Simulation summary

1. calcite-type AlBO3 (space group R-3c): r²SCAN calculated max. energy gap near EF 6.762 eV, calculated E_gap (HOMO-LUMO) 6.762 eV
2. CoPtNi, thin (001)-oriented layer, thickness ≈ 13 Å, indexed as {0001} in the underlying hexagonal cell, Au substituted for the outermost Pt: PBEsol net magnetic moment μ 0.90 μB/atom
3. wurtzite InP (space group P63mc), neutral P vacancy, 36-atom cell: PBEsol average outward breathing displacement of the defect's nearest neighbours -0.254 Å, largest displacement of a host atom 0.322 Å
4. AgCuAl (space group #44), (010) surface, thickness t = 6.3 Å: r²SCAN average DOS within approximately ±0.2 eV of the Fermi level 0.279 states/eV per atom
5. CaCo2As2 (space group #139), (101) surface, thickness t = 7.4 Å: PBEsol workfunction 4.52 eV
6. In2Bi (space group #187): PBEsol lattice parameter a 5.473 Å, unit cell dimension c 3.214 Å
7. antimony sulfide (space group #166), two-dimensional structure, 1 ML: PBE+D3(BJ) electron effective mass 0.16 m_e
8. In2Ga3P5 (space group R3m), (11-20) surface, 7.9 Å film: LDA valence band maximum below the vacuum level 5.42 eV
9. rock-salt chromium mononitride, (110) surface, thickness t = 8.6 Å: PBEsol (remark: not the ground state; doubtful: the cells may be in different spin or electronic states, so their differences needn't come from the stated change) surface energy γ 1.49 J m-2
10. Hf2ZrS4Se2 (space group C2/m): PBE+D3(BJ) bulk modulus 37 GPa
11. MgSn2O4 (space group #74), neutral O vacancy (V(O)) (3-fold site), 28-atom cell, μi = μi(pure element): r²SCAN (remark: doubtful: it includes the strain energy of another functional's geometry) formation energy E_f 3.62 eV
12. PtRh2Co3 (space group #1): PBEsol calculated energy band gap 0.00 eV
13. Cu2O (space group Pn-3m), (111) surface, 4.9 Å film: PBE+D3 valence band maximum below the vacuum level 5.27 eV; vs experiment: ionisation energy 5.78 eV ((111) face, 90 K, 6 eV laser photoemission)
14. ordered In0.5Ga0.5Se (space group #160): PBE+D3(BJ) cell volume per atom 26.7 A^3/atom
15. Mn3Pt (space group #194), (10-10) surface, thickness t = 8.9 Å: LDA (remark: doubtful) calculated energy band gap 0.00 eV; vs experiment: bulk Mn3Pt (cubic L1_2, Pm-3m): band gap 0 eV (metallic, no gap)
16. hafnium orthosilicate (space group #14), (001) surface, thickness t = 10.0 Å: PBEsol calculated direct gap Eg,dir 3.327 eV
17. Ge2Si (space group #139): rev-vdW-DF2 lattice parameter a 3.257 Å, unit cell dimension c 10.50 Å, calculated density 5.165 g/cm^3, mean nearest-neighbour distance 2.724 Å, average interlayer spacing 5.252 Å
18. ordered Ga0.5Al0.5N (space group #31), Sn dopant on a Ga site (Sn(Ga)), 1 out of 8: PET-MAD-S 1.6 (machine-learned potential) energy of substitution 1.66 eV
19. InGaSSe (space group #160), two-dimensional structure, 4-layer: HSE06@PBE calculated direct gap Eg,dir 1.150 eV
20. TlInHf2O6 (space group #38): MACE-MPA-0 (machine-learned potential) cell volume per atom 20.6 A^3/atom
21. ordered AlP0.4As0.6 (space group #44): PET-OMat-S (machine-learned potential) bulk modulus 73 GPa
22. HfZrSn2Se8 (space group #12): PBEsol (remark: doubtful: it includes the strain energy of another functional's geometry) formation energy per atom -0.77 eV/atom
23. In3PAs2 (space group #119): PBEsol GH 27.88 GPa, polycrystalline Young's modulus (Hill) 72.23 GPa, C11 102.2 GPa, C12 27.92 GPa, C13 46.57 GPa, C33 82.84 GPa
24. titania(B) (space group #12), (001) surface, thickness t = 6.3 Å: PBE conduction band minimum below the vacuum level 4.36 eV; vs experiment: TiO2 (rutile, P42/mnm): electron affinity 4 eV (single crystal, vacuum-reduced n-type, derived using Au work function 4.9 eV, Au Schottky barrier height)
25. cadmium(II) chloride (space group #166): GLLB-SC calculated energy band gap 5.99 eV; vs experiment: band gap 6.4 eV (single crystal, near-normal-incidence reflectance)
26. shandite Co3Sn2S2, Bi dopant on a Sn site (Bi(Sn)) (6-fold site), 1 out of 8: RPBE+U total spin magnetic moment of the cell 13.01 μ_B, largest local magnetic moment (spin contribution) 1.406 μ_B
27. GeSiO4 (space group C2): SevenNet-l3i5 (machine-learned potential) formation energy per atom -2.19 eV/atom
28. Ge2N2O (space group #36), (010) surface, thickness t = 5.8 Å: RPBE valence band maximum below the vacuum level 6.19 eV
29. zinc-blende cadmium(II) oxide: PBE0 calculated energy band gap 1.67 eV; vs experiment: CdO (Fm-3m): optical gap 2.2 eV
30. wurtzite SiGe (space group P63mc), (10-10) surface, 6.8 Å film, hydrogen-capped: HSE06@PBE (remark: doubtful: the k-mesh, or the interpolation on it, may be too coarse) conduction band minimum below the vacuum level 3.17 eV
31. Co3Pd2 (space group #139), (110) surface, thickness t = 3.7 Å: PBE average DOS within approximately ±0.2 eV of the Fermi level 1.235 states/eV per atom, spin polarisation in the vicinity of the Fermi level -78.68 %, largest local magnetic moment (spin contribution) 2.044 μ_B
32. calcium diantimonide (space group #11), (010) surface, thickness t = 10.7 Å: PBEsol (remark: doubtful: it includes the strain energy of another functional's geometry) surface energy γ 0.70 J m-2